First-principles data

Task: estimate the r2SCAN+rVV10 result for tetragonal SrAl4 in I4/mmm, tetragonal.
Answer: theoretical band gap 0.00 eV

Q: What does r2SCAN+rVV10 give for trigonal Ni2NbSe6 in P-3m1, trigonal?
A: The theoretical band gap is 0.00 eV.

Q: What does r2SCAN give for LaPt3 in Pm-3m?
A: The theoretical band gap is 0.00 eV.

Q: What does HSE06 give for orthorhombic YWN3 in Ima2, orthorhombic?
A: The theoretical band gap is 1.91 eV.

Q: What does r2SCAN+rVV10 give for orthorhombic Li2TiTeO6 in Pnn2, orthorhombic?
A: The theoretical band gap is 3.00 eV.
As measured, Li2TiTeO6 (Pnn2) has a band gap of 3.67 eV.

Task: estimate the r2SCAN result for Rh6PbGe3Sb in P-6m2.
Answer: theoretical band gap 0.00 eV

Task: estimate the HSE06 result for orthorhombic Na3TlI4 in Cmmm, orthorhombic.
Answer: theoretical band gap 3.85 eV

Q: What does HSE06 give for defect chalcopyrite HgAl2Se4?
A: The theoretical band gap is 2.40 eV.

Q: What does DD-r2SCANH give for triclinic Be3HCO3(OH) in P1, triclinic?
A: The theoretical band gap is 8.92 eV.

Task: estimate the HSE06 result for Cu2GaAlO4 in C2/m.
Answer: theoretical band gap 2.94 eV
When CuAl0.5Ga0.5O2 (alloy, R-3m) is measured, the band gap is 2.84 eV (optical absorption).

Q: What does HSE06 give for Rb9I7 in Fm-3m?
A: The theoretical band gap is 1.06 eV.

Task: estimate the r2SCAN result for tetragonal Nb3Os in P4/mmm, tetragonal.
Answer: theoretical band gap 0.00 eV
Experiment gives Nb3Os (phase not stated) a band gap of 0 eV (a metal, no gap).